Simulation summary

Calculations on orthorhombic AgIn3 (Cmmm) with r2SCAN meta-GGA yield a calculated bandgap energy of 0.0 eV.

Calculations on hexagonal SiC (P-6m2) with PBEsol+D3 yield a calculated bandgap energy of 0.0 eV. Measurements on SiC (phase not stated) find a band gap of 3.23 eV (one of several polytypes).

Calculations on InTe (R3m) (-1.2% biaxial strain in the (0001) plane) with HSE06@PBE yield a calculated bandgap energy of 0.8 eV. When unstrained InTe (tetragonal TlSe-type, I4/mcm) is measured, the band gap is 0.4 eV (77 K, scanning tunnelling spectroscopy).

Calculations on alpha-Pt2Si (+1.2% uniaxial strain along [100]) with GGA-PBE yield a calculated bandgap energy of 0.0 eV.